Calculated properties

r²SCAN predicts that the B_C defect (site 4 of 5) in germanium carbide (GeC) (space group P3m1) (1 in every 20 substituted) has a lattice constant a of 3.231 Å, a lattice constant c of 13.28 Å, a mean distance from the doped site to its 4 nearest neighbours of 2.008 Å and a change in volume per atom of 0.865 %.
r2SCAN+rVV10 gives Mo2W2S5Se3 (space group P3m1) a lattice constant a of 3.219 Å and a lattice constant c of 25.44 Å.
GGA-PBEsol predicts that the Sb_Ge defect (site 2 of 3) in Ge7Si (space group R3) (1 in every 28 substituted) has a lattice constant a of 9.810 Å, a lattice constant c of 6.018 Å, a mean distance from the doped site to its 4 nearest neighbours of 2.657 Å and a change in volume per atom of 1.667 %.
GGA-PBE gives the N_O defect (4-fold site) in Pt3PO4F3 (space group R3) (with 12.5% nitrogen) a lattice constant a of 11.50 Å, a lattice constant c of 4.686 Å, a mean distance from the doped site to its nearest neighbour of 1.798 Å and a change in volume per atom of -1.127 %.
GGA-PBE gives the C_P defect in GaInPAs (space group R3m) (1 in every 7 substituted) a lattice constant a of 4.089 Å, a lattice constant c of 20.13 Å, a mean distance from the doped site to its 4 nearest neighbours of 2.167 Å and a change in volume per atom of -3.223 %.
GGA-PBE predicts that PbFCl-type praseodymium oxychloride (space group P4/nmm) has a lattice constant a of 4.047 Å, a lattice constant c of 6.899 Å, a density of 5.655 g/cm³, a mean distance to the nearest neighbour of 2.618 Å and a shortest distance between two atoms of 2.344 Å. In experiments on it, a = 4.051, c = 6.81 Å (PbFCl type).
r²SCAN gives Ga3InAl2Sb6 (space group Cm) a lattice constant a of 7.612 Å, a lattice constant b of 13.19 Å, a lattice constant c of 7.620 Å, a density of 5.104 g/cm³, a mean distance to the nearest neighbour of 2.672 Å and a β of the conventional cell of 109.4 °.
GGA-PBEsol gives Al substituting for Si in MoGeSi (space group I4mm) (1 in 9) a lattice constant a of 3.244 Å, a lattice constant c of 8.047 Å, a mean distance from the doped site to its 10 nearest neighbours of 2.679 Å and a change in volume per atom of 0.555 %.
GGA-PBEsol gives hexagonal close-packed palladium a lattice constant a of 2.719 Å, a lattice constant c of 4.559 Å, a density of 12.10 g/cm³, a mean distance to the nearest neighbour of 2.719 Å and a shortest distance between two atoms of 2.719 Å. As measured, Pd (cubic, Fm-3m) has a density of 12 g/cm³ (293 K).
r²SCAN gives W2TaTi (space group P-3m1) a lattice constant a of 4.537 Å and a lattice constant c of 11.11 Å.
GGA-PBE predicts that the La_Sr defect in perovskite strontium ferrate(IV) (with 25% lanthanum) has a lattice constant a of 3.854 Å and a mean distance from the doped site to its 12 nearest neighbours of 2.687 Å.
GGA-PBE gives the Ge_Sn defect (site 1 of 4) in Sn4CuAg11 (space group Pmm2) (with 12.5% germanium) a lattice constant a of 4.817 Å, a lattice constant b of 5.987 Å, a lattice constant c of 10.46 Å, a mean distance from the doped site to its 12 nearest neighbours of 2.962 Å and a change in volume per atom of -0.991 %.
GGA-PBEsol gives the Sb_Se defect in Mg4TeSe3 (space group P-43m) (1 in every 12 substituted) a lattice constant a of 6.093 Å, a mean distance from the doped site to its 4 nearest neighbours of 2.792 Å and a change in volume per atom of 1.588 %.
r²SCAN gives SnSi13 (space group R3) a lattice constant a of 10.32 Å and a lattice constant c of 9.560 Å.
r²SCAN gives the In_Mg defect in MgCd3S2Se2 (space group Cmm2) (1 in every 4 substituted) a lattice constant a of 8.471 Å, a lattice constant b of 8.486 Å, a lattice constant c of 5.990 Å, a mean distance from the doped site to its 4 nearest neighbours of 2.607 Å and a change in volume per atom of 1.807 %.
GGA-PBEsol predicts that the Zr_Ti defect (next to 6 Si, 2 Ti and 4 W) in MoWTi2Si4 (space group Pmm2) (1 in every 8 substituted) has a lattice constant a of 3.059 Å, a lattice constant b of 8.039 Å, a lattice constant c of 4.733 Å, a mean distance from the doped site to its 12 nearest neighbours of 2.818 Å and a change in volume per atom of 1.579 %.
GGA-PBEsol predicts that Ag3Au (space group P63/mmc) has a lattice constant a of 5.728 Å, a lattice constant c of 4.714 Å, a density of 12.91 g/cm³, a mean distance to the nearest neighbour of 2.863 Å and a shortest distance between two atoms of 2.863 Å.
GGA-PBEsol gives cubic molybdenum(VI) oxide a lattice constant a of 3.790 Å, a density of 4.390 g/cm³, a mean distance to the nearest neighbour of 1.895 Å and a mean distance from Mo to its 6 nearest neighbours of 1.895 Å. In the lab, MoO3 (Pnma) shows a density of 4.696 g/cm³ (299 K).
GGA-PBEsol predicts that the Zr_Ti defect in TiSiC2 (space group R3m) (at a (0001) biaxial strain of -1% (ordered structure's axes), site fraction 1/16) has a lattice constant a of 3.138 Å, a lattice constant c of 16.15 Å, a mean distance from the doped site to its 4 nearest neighbours of 2.123 Å and a change in volume per atom of 0.476 %.
r²SCAN predicts that Sr substituting for K in KCrS2 (space group R-3m) (25% Sr) has a lattice constant a of 3.733 Å, a lattice constant c of 20.48 Å, a mean distance from the doped site to its 6 nearest neighbours of 2.992 Å and a change in volume per atom of 0.877 %.
GGA-PBE gives K6Si2O7 (space group P21/c) a lattice constant a of 6.532 Å, a lattice constant b of 8.980 Å and a lattice constant c of 11.05 Å.
GGA-PBEsol gives the B_C defect (next to 1 Si) in ZrSiC2 (space group R3m) (at a (0001) biaxial strain of +3.6% (ordered structure's axes), site fraction 1/14) a lattice constant a of 3.402 Å, a lattice constant c of 16.66 Å, a mean distance from the doped site to its nearest neighbour of 1.974 Å and a change in volume per atom of 0.837 %.
GGA-PBEsol gives TiMoSi4 (space group F222) a lattice constant a of 4.649 Å, a lattice constant b of 8.172 Å and a lattice constant c of 8.519 Å.
PBE+D3(BJ) gives the Cl_S defect (site 4 of 4) in ReMo3S8 (space group Pmm2) (1 in every 16 substituted) a lattice constant a of 3.129 Å, a lattice constant b of 12.11 Å, a lattice constant c of 5.441 Å, a mean distance from the doped site to its 3 nearest neighbours of 2.503 Å and a change in volume per atom of 0.167 %.
GGA-PBEsol predicts that sillimanite (Al2SiO5) (space group Pnma) has a lattice constant a of 7.693 Å, a lattice constant b of 5.790 Å and a lattice constant c of 7.518 Å. In the lab, it shows a = 7.675, b = 5.775, c = 7.486 Å (diffraction, on the paper's own axes).
LDA predicts that a freestanding sheet of BiSbSTe2 has a lattice constant a of 4.155 Å, a mean distance to the nearest neighbour of 2.898 Å, a height between the outermost atoms of 7.139 Å and a mean distance from S to its 3 nearest neighbours of 2.728 Å.
GGA-PBEsol predicts that the O_N defect (site 1 of 3) in Sc3GaN4 (space group Pmmm) (with 12.5% oxygen) has a lattice constant a of 3.118 Å, a lattice constant b of 4.445 Å, a lattice constant c of 6.201 Å, a mean distance from the doped site to its 6 nearest neighbours of 2.249 Å and a change in volume per atom of -0.604 %.
GGA-PBE gives Pt2CuAl (space group P4/mmm) a lattice constant a of 3.995 Å and a lattice constant c of 3.534 Å.
PBE+D3(BJ) predicts that Sn3SSe5 (space group P3m1) has a lattice constant a of 3.805 Å and a lattice constant c of 18.10 Å.
LDA predicts that GaInN2 (space group P3m1) has a lattice constant a of 3.319 Å and a lattice constant c of 16.35 Å.
GGA-PBEsol gives MgZn5O6 (space group P3m1) a lattice constant a of 3.243 Å and a lattice constant c of 15.57 Å.
LDA predicts that RuCuAl2 (space group P4/mmm) has a lattice constant a of 3.021 Å, a lattice constant c of 5.601 Å, a density of 7.102 g/cm³, a mean distance to the nearest neighbour of 2.544 Å and a shortest distance between two atoms of 2.534 Å.